First-principles data

Within MACE-MPA-0+D3(BJ) (machine-learned potential), ScAlN<sub>2</sub> (No. 141) is found to have a formation energy of -1.65 eV per atom.
OsGa<sub>3</sub> (No. 136) was studied in GGA-PBEsol, where its volume equals 17.7 Å³ per atom.
Within GGA-PBE, AuAgHg<sub>2</sub> (No. 225) (remark: doubtful) is found to have an average Fermi velocity of 11.05 10⁵ m/s.
Within PBE+D3(BJ), CuH<sub>4</sub>BiO<sub>4</sub> (No. 10) is found to have a volume of 10.1 Å³ per atom.
Within PBE+U, Na3TlNi4F12 (Amm2) is found to have a formation energy of -2.50 eV per atom.
MgCd<sub>3</sub>ZnTe<sub>5</sub> (No. 8) ((001) in-plane biaxial strain of -1%) was studied in GGA-PBEsol, where its m<sub>h</sub>* (harmonic average over directions) equals 0.209 m_0, its strain energy equals 1.227 meV per atom and its half-trace of the in-plane stress tensor (compression negative) equals -0.548 GPa.
Within PBE+D3(BJ), InSbSeTe2 (C2/m) is found to have a theoretical band gap E<sub>g</sub> of 0.00 eV.
Within RPBE, GeSi<sub>5</sub>N<sub>8</sub> (No. 6) ((010) in-plane biaxial strain of +0.8%) is found to have a theoretical direct band gap of 4.389 eV.
Within PET-OMAD-S (machine-learned potential), niobium phosphide (No. 187) is found to have a volume of 15.5 Å³ per atom.
InFeO<sub>3</sub> (No. 221) (keeping the LaFeO<sub>3</sub> lattice) was studied in GGA-PBEsol, where its net magnetic moment μ equals 0.58 μB/atom.
LaLuAl<sub>2</sub>O<sub>6</sub> (No. 164) was studied in MACE-MPA-0+D3(BJ) (machine-learned potential), where its K<sub>0</sub> equals 158 GPa.
SnGeN2 (P-6m2) was studied in rev-vdW-DF2, where its mass density equals 5.743 g/cm³, its mean nearest-neighbour (NN) spacing equals 2.025 Å, its a equals 3.508 Å, its lattice constant c equals 5.951 Å and its average of the 3 shortest interatomic distances from the Sn site equals 2.025 Å.
Bi3ScO6 (P3m1) was studied in SevenNet-0 (machine-learned potential), where its formation energy equals -1.70 eV per atom.
Within PBE0, Al<sub>3</sub>As<sub>2</sub>Sb (No. 8) (keeping the Ga<sub>3</sub>As<sub>2</sub>Sb lattice) is found to have a theoretical band gap E<sub>g</sub> of 2.05 eV.
CdZnS<sub>2</sub> (No. 156) ((0001) in-plane biaxial strain of +3%) was studied in PBE+U, where its m<sub>h</sub>* (harmonic average over directions) equals 0.433 m_0.
CaZn5 (P6/mmm) was studied in rSCAN, where its volume equals 16.9 Å³ per atom.
In2GeGa2Te5 (R3m) (-1.5% biaxial strain in the (0001) plane) was studied in GGA-PBEsol, where its theoretical band gap E<sub>g</sub> equals 0.00 eV.
Within GGA-PBEsol, B2Al2Sb3As (R3m) is found to have an electronic DOS in a window of about ±0.2 eV centered on the Fermi energy of 0.085 states/eV per atom.
Within GGA-PBEsol, AuCoSn<sub>2</sub> (No. 51) is found to have a mass density of 10.66 g/cm³, a mean nearest-neighbour (NN) spacing of 2.570 Å, an a of 5.352 Å, a lattice parameter b of 3.974 Å, a lattice constant c of 7.223 Å and an average of the 8 shortest interatomic distances from the Co site of 2.587 Å.
Within MACE-MPA-0 (machine-learned potential), CdHg4S4Te (R3m) (remark: without LO-TO splitting) is found to have an ω<sub>max</sub>(Γ) of 254 1/cm.
Within GGA-PBEsol, HfZr<sub>2</sub>TaO<sub>8</sub> (No. 115) ((100) in-plane biaxial strain of -3%) is found to have a volume of 10.4 Å³ per atom.
Within GGA-PBEsol, Mo<sub>4</sub>RuCo (No. 166) (at 6 gigapascals) is found to have an electronic DOS in a window of about ±0.2 eV centered on the Fermi energy of 1.269 states/eV per atom.
Within HSE06@PBE, Ga<sub>2</sub>AlN<sub>3</sub> (No. 8) ((100) in-plane biaxial strain of -3%) is found to have a theoretical direct band gap of 3.830 eV. As measured, Ga2AlN3 (alloy, P63mc) has a band gap of 4.09 eV (film, photoluminescence peak).
Within GGA-PBE, In<sub>2</sub>AlSb<sub>3</sub> (No. 156) is found to have an a of 4.578 Å, a lattice constant c of 11.23 Å, a mass density of 5.067 g/cm³ and a mean nearest-neighbour (NN) spacing of 2.772 Å.